## tellurium trioxide [C2/m]
GW (G₀W₀@r²SCAN) results
computed band gap: 4.8 eV
experimental value: TeO3 (VF3-type rhombohedral (phase I, beta-TeO3), R-3c): band gap 3.25 eV (powder)

## C16H20O [P-1]
HSE06 results
computed band gap: 5.3 eV

## Tl3OI [P63/mmc]
r²SCAN+rVV10 results
computed band gap: 1.5 eV

## YGaO3 [R-3c]
HSE06 results
computed band gap: 5.9 eV